According to HSE06, V₂CAs in P6₃/mmc has an E_form of -0.64 eV/atom.
At the vdW-DF-cx level, zinc-blende BP in F-43m shows a TO phonon wavenumber at the Brillouin zone centre of 804 1/cm. In the lab, it shows a zone-centre TO phonon of 799 cm⁻¹ (zincblende, 298 K, Raman scattering).
At the BEEF-vdW level, pseudo-hollandite TlCr₅Se₈ shows an E_form of -0.58 eV/atom.
According to r²SCAN, V₂GeC in P6₃/mmc has a magnetic moment of 0.00 Bohr magnetons per atom.
According to r²SCAN, CdI2-type palladium ditelluride has a lattice parameter a of 4.068 Å and a c-axis lattice parameter of 5.239 Å. As measured, PdTe2 (P-3m1) has a = 4.036, c = 5.13 Å (CdI2 type, polycrystal).
At the mBJ level, Pb3BiV3O12 in Cc (on the r2SCAN structure) shows a calculated band gap Eg of 2.90 eV.
According to B3LYP, wurtzite CdS in P63mc has a lattice parameter a of 4.227 Å and a c-axis lattice parameter of 6.885 Å. As measured, CdS (P63mc) has a = 4.135 Å (300 K).
At the HSEsol level, EuIr₂Si₂ in I4/mmm shows a lattice parameter a of 4.066 Å and a c-axis lattice parameter of 10.168 Å. Measurements on EuIr2Si2 (I4/mmm) find a = 4.066, c = 10.022 Å (10 K, synchrotron powder diffraction).
At the LAK level, D88 pentatitanium trisilicide shows a lattice parameter a of 7.491 Å and a c-axis lattice parameter of 5.149 Å. Experiment gives it a = 7.42, c = 5.15 Å (hexagonal, reaction product grain in brazed joint, slight oxygen content, electron diffraction).
At the PBEsol, Reuss's bound, as under hydrostatic pressure level, alpha-quartz-type gallium arsenate in P3₁21 shows an incompressibility of 33 GPa.
According to HSE06, alpha-manganese(II,III) oxide has a lattice parameter a of 5.745 Å and a c-axis lattice parameter of 9.525 Å. In the lab, it shows a = 5.76, c = 9.41 Å (hausmannite).
According to vdW-DF2, alpha-PbAlO(BO₃) has an elastic constant C33 of 139 GPa, an elastic constant C44 of 75.9 GPa and an elastic constant C66 of 47.0 GPa.
At the optB88-vdW level, holmium nitride in Fm-3m shows a lattice parameter a of 4.868 Å. As measured, it has a = 4.874 Å (NaCl type).
At the RPBE level, rhombohedral bismuth triiodide (remark: it relaxed far from the starting structure) shows a lattice parameter a of 8.049 Å and a c-axis lattice parameter of 26.308 Å. Measurements on BiI3 (R-3) find a = 7.525, c = 20.703 Å (trigonal layered).
At the SCAN level, CdI2-type tin diselenide shows an E_form of -0.35 eV/atom. In experiments on SnSe2 (P-3m1), the formation enthalpy is -124.7 kJ/mol, or -0.4308 eV/atom (298 K).
According to HSE06+D3, CsCl-type cesium iodide in Pm-3m has an ω_max(Γ) with LO-TO splitting of 93.4 1/cm and a zone-center LO phonon frequency of 93.4 1/cm. Experimentally, it has a zone-centre LO phonon of 85 cm⁻¹ (CsCl type, infrared reflectivity oscillator fit).
At the revTPSS level, ScNi in Pm-3m shows an E_form of -0.45 eV/atom. When it is measured, the formation enthalpy is -89.3 kJ/mol (give or take 0.024, by direct synthesis calorimetry).
At the PBE level, calcium silicon nitride in Pbca shows an E_form of -1.21 eV/atom.
According to r2SCAN0, KEuSiS4 in P21 has an E_form of -1.51 eV/atom.
At the B3LYP level, B1 lanthanum monosulfide shows an incompressibility of 78 GPa. When LaS (Fm-3m) is measured, the bulk modulus is 83 GPa (fcc).
According to HSE06, EuPd₂Si₂ in I4/mmm has a local spin moment on Eu of 6.88 μ_B.
According to PBE0, wolframite-type magnesium molybdate has a lattice parameter a of 4.690 Å, a lattice parameter b of 5.699 Å, a c-axis lattice parameter of 4.871 Å and a ∠(a, c) of 90.14 °.
At the r2SCAN+D3 level, Ca2AlTaO6 in P21/c (remark: of the electrons alone, at long wavelengths) shows a refractive index of 2.00 and a refractive index anisotropy (Δn) of 0.0145.
At the revPBE level, SeO2 in P42/mbc shows a cell volume per atom of 19.7 Å3/atom. As measured, it has a volume of 14.65 Å³/atom (173 K, diffraction).
According to r2SCANh, cadmium silicon phosphide chalcopyrite has an effective isotropic shear modulus μ of 43.7 GPa, a polycrystalline elastic modulus E of 112 GPa, an aggregate Poisson's ratio of 0.281, an elastic constant C11 of 131 GPa, an elastic constant C12 of 60.2 GPa and an elastic constant C13 of 68.6 GPa.
At the PBE level, K₂PdSe₁₀ in Pbam shows a lattice parameter a of 8.610 Å, a lattice parameter b of 16.847 Å and a c-axis lattice parameter of 11.439 Å.
According to LDA, EuPO4 in P21/c has a local spin moment on Eu of 6.00 μ_B.
At the rVV10 level, Ce₃Ga₃Ge₂O₁₀S₃ in P-62c shows a lattice parameter a of 10.229 Å and a c-axis lattice parameter of 7.457 Å.
According to AM05, MnGa₄ in Im-3m has a cell volume per atom of 16.8 Å3/atom.
According to BLYP, aluminum nitride has a cell volume per atom of 10.8 Å3/atom. When AlN (P63mc) is measured, the volume is 10.43 Å³/atom (diffraction).
At the LAK level, KOH in P21/c shows an E_form of -1.49 eV/atom. Experiment gives KOH (P21/m) a formation enthalpy of -425.85 kJ/mol (298 K).
At the r2SCAN+U level, Ca2CuO3 in Immm shows a lattice parameter a of 3.242 Å, a lattice parameter b of 3.776 Å and a c-axis lattice parameter of 12.183 Å. Experiment gives Ca2CuO3 (Immm) a = 3.259, b = 3.779, c = 12.239 Å (diffraction, on the paper's own axes).